## TiSnPtSe<sub>6</sub> (Cm, no. 8)
PBE+D3(BJ) results
ΔH<sub>f</sub>: -0.6 eV per atom

## PdPtSbSn (P3m1), (11-20) surface, 4.1 Å film
PBEsol results
workfunction: 4.6 eV

## Pd<sub>2</sub>Si (I4/mmm, no. 139), ε<sub>biaxial</sub> = +1.5%, strain plane (001)
LDA results
density of states within about 0.4 eV of the Fermi energy: 0.418 states/eV per atom

## RbKH<sub>2</sub> (R-3m, no. 166)
PBE results
calculated minimum vertical band gap: 3.114 eV

## r-BN (R3m, no. 160), freestanding sheet, 2L
rev-vdW-DF2 results
⟨d<sub>NN</sub>⟩: 1.450 Å
thickness between the outermost atoms: 3.300 Å
mean interlayer d-spacing: 3.299 Å

## ScYN<sub>2</sub> (110) surface (P4/mmm, no. 123), slab thickness = 7.1 Å
SevenNet-l3i5 (machine-learned potential) results
E<sub>surf</sub>: 0.9 J/m^2

## HfTiS<sub>4</sub> (P2/m, no. 10), freestanding sheet, thickness 1 layer
PBE+D3(BJ) results
energy of cleavage: 0.5 J/m^2

## AuSn<sub>4</sub>, (001)-oriented slab, with a thickness of about 10 Å
PBE results
density of states within about 0.2 eV of the Fermi energy: 0.458 states/eV per atom

## InAlAs<sub>2</sub> (Cm, no. 8)
PET-OMAD-S (machine-learned potential) results
mean atomic volume: 25 Å³/atom

## epsilon-FeSi (P213), As substituting for Si, 1 in 16
PBE results
cell parameter a: 4.478 Å
mean distance between the dopant and its 13 nearest neighbours: 2.603 Å
relative change in volume per atom: 0.923 %

## Si3CGe2 (P3m1), Sb substituting for Ge (site 1 of 2), 1 in 8
r2SCAN results
remark: doubtful: it includes the strain energy of another functional's geometry
energy of substitution: 1.2 eV

## Al<sub>2</sub>PAs (11-20) surface (R3m, no. 160), slab thickness = 3.9 Å
PBE results
remark: doubtful: it includes the strain energy of another functional's geometry
E<sub>surf</sub>: 0.6 J/m^2

## delta′-Ti<sub>2</sub>N (110) surface, slab thickness = 4.4 Å
PBE results
remark: doubtful: it includes the strain energy of another functional's geometry
E<sub>surf</sub>: 2.7 J/m^2

## HfN (10-10) surface (P6<sub>3</sub>/mmc, no. 194), slab thickness = 10.8 Å
RPBE results
calculated bandgap: 0.0 eV
experiment: bulk HfN (Fm-3m): band gap = 0 eV (a metal, no gap)

## Ga<sub>2</sub>Al<sub>3</sub>As<sub>4</sub>Sb (11-20) surface (R3m, no. 160), slab thickness = 4.1 Å
optB88-vdW results
valence band maximum below the vacuum level: 5.5 eV

## TaP (11-20) surface (P-6m2, no. 187), slab thickness = 16.4 Å
PBEsol results
workfunction: 4.2 eV

## SnGe<sub>2</sub>SeTe<sub>2</sub> (11-20) surface (P3m1, no. 156), slab thickness = 4.2 Å
PET-OMAD-S (machine-learned potential) results
E<sub>surf</sub>: 0.3 J/m^2

## Al<sub>2</sub>TaNbO<sub>8</sub> (Pnc2, no. 30), point defect v<sub>Al</sub>[0] (site 2 of 2), 48-atom host supercell
r2SCAN results
largest atomic spin magnetic moment: 0.693 μ_B

## γ-CuBr (F-43m), (110) surface, 7.9 Å film
PBEsol results
remark: doubtful: the cells may differ in a second way, such as a distortion that only some of them made, so their differences needn't come from the stated change
⟨d<sub>NN</sub>⟩: 2.387 Å
vertical distance between the film's topmost and bottommost nuclei: 5.831 Å
minimum distance between any two atoms: 2.381 Å

## Pb4SSe3 (R-3m), Sb substituting for Se (site 1 of 2), 1 in 12
PET-OMat-S (machine-learned potential) results
energy of substitution: 1.8 eV

## CuInGe2O6 (R3)
SCAN results
remark: doubtful: it includes the strain energy of another functional's geometry
ΔH<sub>f</sub>: -1.6 eV per atom

## BaSrHgBi2 (Ima2)
PBE+D3 results
ΔH<sub>f</sub>: -0.7 eV per atom

## GaS (R-3m, no. 166), freestanding sheet, thickness 1 layer
PBE+D3(BJ) results
ΔH<sub>f</sub>: -0.7 eV per atom

## SnSiGe<sub>2</sub> (11-20) surface (P3m1, no. 156), H-passivated thin film, t = 6.2 Å
PBEsol results
valence band maximum below the vacuum level: 5.0 eV

## Ni2Cu5 (R-3m), (11-20) surface, 6.3 Å film
PBE results
density of states within about 0.2 eV of the Fermi energy: 0.719 states/eV per atom
degree of spin polarisation around E<sub>F</sub>: -36.29 %
largest atomic spin magnetic moment: 0.466 μ_B

## antifluorite Li<sub>2</sub>S (110) surface (Fm-3m, no. 225), slab thickness = 10.1 Å
PET-OMAD-S (machine-learned potential) results
E<sub>surf</sub>: 0.6 J/m^2

## willemite-II Si<sub>3</sub>N<sub>4</sub>, point defect Al<sub>Si</sub>, 16.7% Al doping
PBE0 results
calculated E<sub>LUMO</sub> − E<sub>HOMO</sub>: 0.000 eV
largest atomic spin magnetic moment: 0.112 μ_B

## R8 Si (10-11) surface (R-3, no. 148), H-passivated thin film, t = 5.8 Å
PBEsol results
calculated bandgap: 1.1 eV
experiment: bulk Si (Fd-3m): band gap = 1.17 eV (indirect)

## TiSe (Pnma), (100) surface, 6.4 Å film
PBE results
remark: doubtful: it includes the strain energy of another functional's geometry
E<sub>surf</sub>: 1.1 J/m^2

## Hf<sub>3</sub>Zr<sub>3</sub>N<sub>4</sub>O<sub>6</sub> (Cm, no. 8), point defect Si<sub>N</sub> (site 4 of 4), substitution level 1/8
PBE results
remark: doubtful: the moment doesn't fit the electron count, so bands are partly filled on this k-mesh
calculated largest E<sub>g</sub> near the Fermi energy: 0.849 eV
calculated E<sub>LUMO</sub> − E<sub>HOMO</sub>: 0.000 eV

## CaPd3O4 (Pm-3n), H substituting for O, 1 in 16
PBE results
density of states within about 0.4 eV of the Fermi energy: 0.259 states/eV per atom

## CdHgSTe (11-20) surface (P3m1, no. 156), slab thickness = 8.7 Å
LDA results
remark: doubtful: it includes the strain energy of another functional's geometry
E<sub>surf</sub>: 0.3 J/m^2